DFT results

Calculations on indium aluminum antimonide (In4AlSb5) (I-4m2, No. 119) with B3PW91 yield a calculated smallest direct gap of 0.685 eV.
With HSE, we obtain for lithium ruthenium fluoride (LiRuF6) (P312, No. 149) a formation energy of -2.21 eV/atom.
With PET-OMat-S (machine-learned potential), we obtain for scandium indium selenide (ScInSe2) (P6_3/mmc, No. 194) (under biaxial strain of +2% in the (0001) plane, other dimensions fixed) a lowest optical phonon at the zone centre (negative if imaginary) of 32.10 cm⁻¹.
Calculations on B19 WIr (Pmma, No. 51) (under biaxial strain of -2.25% in the (010) plane, other dimensions fixed) with LDA yield a density of states within about 0.2 eV of the Fermi level of 0.584 states/eV per atom and a mean Fermi velocity of 6.090 10⁵ m/s.
With SevenNet-l3i5 (machine-learned potential), we obtain for TiGa2Al (I-4m2) a volume of 16.0 Å³/atom.
Calculations on sodium cobalt fluoride (NaCoF6) (R-3, No. 148) with SCAN+rVV10 yield a largest spin moment on one atom of 1.283 μB.
With vdW-DF-C09, we obtain for LuNbO4 (Cmcm) (remark: doubtful: it includes the strain energy of another functional's geometry) a formation energy of -3.21 eV/atom.
With GGA-PBEsol, we obtain for gamma-caesium lead iodide (Pnma, No. 62) (remark: without LO-TO splitting) a highest zone-center phonon of 116 cm-1.
Calculations on CaAu2In (I4/mmm) with GAM yield a volume of 23.0 Å³/atom.
Calculations on GdHBr2 (P6_3/mmc, No. 194) with rVV10 (remark: without LO-TO splitting) yield a highest zone-center phonon of 1072 cm-1.
With HSE, we obtain for Pb2SnSSe2 (I4mm, No. 107) a volume of 28.1 Å³/atom.
With GGA-PBEsol, we obtain for PbZn2HgSe2Te2 (Cm, No. 8) an electron effective mass of 0.39 m_e.
With GGA-PBEsol, we obtain for RbTlGe2Cl6 (R3) a density of 3.721 g/cm³, a mean distance to the nearest neighbour of 2.590 Å, a lattice constant a of 7.520 Å, a lattice constant c of 17.71 Å and a mean distance from the Ge site to its 6 nearest neighbours of 2.673 Å.
With HSE, we obtain for GeSi5C2 (Amm2, No. 38) (at a pressure of 4.5 GPa) a calculated band gap of 0.00 eV.
Calculations on IrPSe (P2_13, No. 198) with LDA yield a formation energy of -0.72 eV/atom.
Calculations on NaLiH4O2BrI (Pm, No. 6) with r²SCAN+D3(BJ)-ATM yield a highest zone-centre vibration of the computed cell of 3565 cm⁻¹.
Calculations on the W-Mo compound WMo2 (P4/mmm, No. 123) with LDA yield a calculated band gap of 0.00 eV.
Calculations on InAlPAs (Pmm2, No. 25) (+1.5% strain along [001], no Poisson relaxation) with LDA yield a calculated smallest direct gap of 0.798 eV.
With GGA-PBEsol, we obtain for strontium lead hafnium oxide (SrPbHf2O6) (Imm2, No. 44) (+1% [001] uniaxial strain) (remark: without LO-TO splitting) a highest zone-center phonon of 792 cm-1.
Calculations on the Cd-Zn-Al compound Cd2Zn3Al (R-3m, No. 166) with PET-MAD-S 1.6 (machine-learned potential) yield a formation energy of 0.07 eV/atom.
With HISS, we obtain for Cd2SeTe (I-42d, No. 122) a calculated band gap of 1.85 eV.
Calculations on magnesium zinc rubidium fluoride (MgZnRb2F6) (Fm-3m, No. 225) with GGA-PBEsol yield a Poisson's ratio (Hill average) of 0.271, a longitudinal speed of sound in a polycrystal of 5.311 km/s, a transverse speed of sound in a polycrystal of 2.978 km/s and an elastic Debye temperature of 413.3 K.
Calculations on Ti2TaMoNb2C6 (C2, No. 5) with HSE yield a volume of 10.5 Å³/atom.
Calculations on BaSrMo2O8 (Pm) with HSE yield a density of 4.498 g/cm³, a mean distance to the nearest neighbour of 1.879 Å, a lattice constant a of 4.596 Å, a lattice constant b of 5.855 Å, a lattice constant c of 7.497 Å and a β of the conventional cell of 94.42 °.
With GGA-PBEsol, we obtain for barium lanthanum copper selenide (BaLaCuSe3) (Cmcm, No. 63) a hole mass (harmonic mean over directions) of 0.510 m_e.
Calculations on c-boron monophosphide ((110) biaxial strain, ε = -1%) with r²SCAN yield a volume of 11.4 Å³/atom. When unstrained BP (F-43m) is measured, the volume is 11.68 Å³/atom (diffraction).
With HSEsol, we obtain for nickel zinc germanide (Ni2Zn2Ge) (P-3m1, No. 164) a calculated band gap of 0.00 eV.
With GGA-PBEsol, we obtain for Zn2SiGeN4 (Pc, No. 7) a volume of 10.8 Å³/atom.
With GGA-PBEsol, we obtain for Ga5P4As (R3m, No. 160) a lowest optical phonon at the zone centre (negative if imaginary) of 50.93 cm⁻¹.
With r²SCAN, we obtain for tin lead silicide (Sn2PbSi) (C2, No. 5) (at the lattice parameters of Sn2GeSi) (remark: without LO-TO splitting) a highest zone-center phonon of 500 cm-1.
With r²SCAN+rVV10, we obtain for platinum digermanide (Fm-3m, No. 225) (at the lattice parameters of PtSn2) a density of states within about 0.2 eV of the Fermi level of 0.478 states/eV per atom, a Drude plasma energy (mean over directions) of 6.033 eV and a resistivity times mean free path, ρλ (mean over directions) of 11.68 10⁻¹⁶ Ω m².
Calculations on ThSi2-type yttrium disilicide (I4_1/amd, No. 141) ((001) biaxial strain, ε = +1%) with HISS yield a density of states within about 0.2 eV of the Fermi level of 0.317 states/eV per atom.